Simulation summary

1. AsNaPd (Cmcm): r2SCAN net moment 0.00 μB/atom
2. BiF6KNa2 (Pmn21): an optimally tuned hybrid (PBE-based, with a spin-orbit correction) calculated excess of the least direct gap over the band gap, by the optimally tuned hybrid 0.18 eV
3. K2LiScSb2 (Ibam): PBE volume 32.9 Å³/atom
4. Be4FeNi3 (Im-3m): r2SCAN (remark: the magnetic order is undecided) largest atomic moment 1.58 μB, magnetisation 0.00 T, size of the spin polarisation at Fermi level 0.0 %, lead of parallel spins over the best other order -4 meV per magnetic atom
5. Au2Ca (Fddd), nonmagnetic calculation: r2SCAN volume 21.5 Å³/atom; vs observed: Au2Ca (Imma): volume = 21.88 Å³/atom (diffraction)
6. La2GeCl2 (R-3m): r²SCAN+rVV10 net moment 0.00 μB/atom
7. Br6Mn2Na (C2): r2SCAN energy of formation -1.15 eV/atom
8. CoLiO8S2 (P-4): r²SCAN+U largest atomic moment 2.86 μB, magnetisation 0.00 T, lead of parallel spins over the best other order -3 meV per magnetic atom
9. Li3Mn2In3O8 (P-4m2): r²SCAN+U calculated least direct gap 0.91 eV
10. Cu3TeS3Br (R3m): HSE06 calculated least direct gap 2.00 eV
11. COTh (C2/m): PBE density 9.32 g/cm³, energy above competing phases 102 meV/atom, cohesive energy 7.72 eV/atom, states at Fermi level 0.28 per eV per atom
12. AlNa3P2 (Ibam): r2SCAN density 1.96 g/cm³, energy above competing phases -67 meV/atom, cohesive energy 2.92 eV/atom; vs observed: density = 1.94 g/cm³ (orthorhombic, X-ray density)
13. YNiRuSi2 (I-4m2): r2SCAN bulk modulus 157 GPa
14. FeLi2O4Si (P2/c): r²SCAN+U density 3.94 g/cm³, energy above competing phases 126 meV/atom
15. Cl7Mo3Se (P3m1): rev-vdW-DF2 energy of formation -1.03 eV/atom
16. AlB2-type B2Zr (P6/mmm): PBE density 6.07 g/cm³, energy above competing phases -353 meV/atom, cohesive energy 7.25 eV/atom, states at Fermi level 0.10 per eV per atom; vs observed: density = 6.085 g/cm³ (theoretical density), cohesive energy = 7.11 eV per atom (hexagonal, atomization energy from thermochemical data at 298 K)
17. EuS3Zr (Pnma): r²SCAN+U, with Eu²⁺ and U = 5 eV position of the lowest empty 4f level by r2SCAN+U 10.5 eV, position of the highest filled 4f level by r2SCAN+U 0.4 eV
18. Lu6O12Te (R-3): r2SCAN volume 12.8 Å³/atom
19. CrMoO5P (C2/c): r²SCAN+rVV10 net moment 0.12 μB/atom
20. Cs2FeNiO4 (P2221): r²SCAN+U density 5.10 g/cm³, energy above competing phases 37 meV/atom
21. N5Nb3TaY (R-3m): r2SCAN volume 11.3 Å³/atom
22. Cl3TlV (Pnma): r²SCAN+rVV10 energy of formation -1.58 eV/atom
23. Tl2TeSe4 (C2/m): G0W0 with spin-orbit coupling calculated band gap 0.94 eV
24. Ir3Lu (P63/mmc): PBE density 19.05 g/cm³, energy above competing phases 197 meV/atom, cohesive energy 6.95 eV/atom, states at Fermi level 1.04 per eV per atom
25. AgAlMg2S4 (I-4): r2SCAN density 2.95 g/cm³, energy above competing phases 23 meV/atom, cohesive energy 3.98 eV/atom
26. Cs3ITe (Pm-3m): r²SCAN+rVV10 density 2.92 g/cm³, energy above competing phases 278 meV/atom, cohesive energy 2.46 eV/atom
27. O6PdRa2Te (Fm-3m): HSE06 calculated least direct gap 1.70 eV
28. B6Co2La3Os6 (Fmmm): r2SCAN calculated band gap 0.00 eV
29. I8K2Mn3 (R-3m): r²SCAN+U+rVV10 energy of formation -1.07 eV/atom
30. TlMnO2 (P-1): PBEsol net moment 0.00 μB/atom
31. Fe(CN)2 (P-31m): r2SCAN energy of formation 0.22 eV/atom
32. C7Cs2N10 (P1): r²SCAN+rVV10 volume 14.6 Å³/atom